Calculated properties

Within PET-OMat-S+D3(BJ) (machine-learned potential), BaFe2HfO6 [R3, No. 146] (-3.6% biaxial strain in the (0001) plane) is found to have a cell volume per atom of 12.0 Å³ per atom.

Within PET-OMAD-S (machine-learned potential), Y2CH2 [I-4m2, No. 119] (remark: without LO-TO splitting) is found to have a maximum zone-center phonon frequency (no LO-TO splitting) of 1456 cm⁻¹.

Within PET-OMat-S (machine-learned potential), OsTcO6 [P4/mmm, No. 123] is found to have a cell volume per atom of 13.3 Å³ per atom.

InBTeF4 [F-43m, No. 216] was studied in PBEsol, where its cell volume per atom equals 15.1 Å³ per atom.

Within PBEsol, CrFeCo4Ge2 [R-3m, No. 166] is found to have a unit-cell parameter a of 4.006 angstrom, a c lattice constant of 19.59 angstrom, a density of 8.943 g/cm^3, an average distance from each atom to its closest neighbor of 2.429 angstrom, a smallest first-neighbour distance of germanium of 2.426 angstrom and a distance from Ge to its farthest first-shell neighbor of 2.858 angstrom.

Within PBE+U, K2Tl3FeO4 [Ibam, No. 72] is found to have an E_f of -1.14 eV/atom.

HfZrS4 [C2/m] was studied in PET-MAD-S 1.6+D3(BJ) (machine-learned potential), where its E_f equals -1.90 eV/atom.

α-quartz SiO2 (-3% uniaxial strain along [1-100]) was studied in HSE06, where its calculated minimum direct energy gap equals 7.885 eV. Experimentally, unstrained SiO2 (P42/mnm) has an optical gap of 8.75 eV (single crystal, 290 K, optical absorption threshold).